First-principles data

When BaSi$_{2}$ in P4$_{3}$32 (-1.2% isotropic strain within the (001) plane) is calculated with GW (G₀W₀@r²SCAN) (remark: doubtful), the calculated bandgap is 0.30 eV. Measurements on unstrained BaSi2 (Pnma) find a band gap of 1.24 eV (diffuse reflectance).
When Ni$_{3}$Ti in P6$_{3}$/mmc is calculated with MGGAC, the calculated bandgap is 0.00 eV.